DFT results

crystal, space group, system, theory, result, experiment
Fe2Al9, P21/c, (110) surface, r2SCAN, E_surf 1.31 J/m2, -
Sr2ZnTeO6, C2/m, -, r2SCAN, cell volume per atom 12.6 A^3/atom, -
IrV6Si, Pm-3, -, r²SCAN+DMFT at 600 K with a fixed double counting, share of the density of states projected onto magnetic ions at the poorer gap edge in dynamical mean-field theory (0 if there is no gap or a wide band sets it) 0.00 %, -
V2ZrO6, Cm, -, spin-polarised G₀W₀@HSE06, height of the lowest empty d state above the conduction band bottom from one-shot GW on top of HSE06 0.00 eV, -
ZrCuAl, Imma, -, the RPA on the volume (on r²SCAN's orbitals), volume in the random-phase approximation 16.18 A^3/atom, -
Sb4SiSe8, F-43m, -, r²SCAN+rVV10, magnetic moment 0.00 Bohr magnetons per atom, -
MgLiN, Pnma, -, HSE06, computed direct band gap 3.49 eV, "MgLiN (alloy, Fm-3m): band gap 3.3 eV"
Mg3Li2Cl8, R-3m, -, r2SCAN, bulk modulus K 29 GPa, -
Li2KSb, Pmmn, -, r²SCAN+rVV10, modulus of rigidity (G) 13 GPa; E-modulus 31 GPa, -
CoNi3, R-3m, -, r2SCAN, magnetic moment 0.99 Bohr magnetons per atom, "CoNi3 (alloy, Fm-3m): saturation moment per atom 0.9625 μB (magnetic induction)"
BeNa3H5, I4/mcm, -, r2SCAN, modulus of rigidity (G) 19 GPa; E-modulus 47 GPa, -
CdLiNaO2, P3m1, -, r2SCAN, cell volume per atom 12.4 A^3/atom, -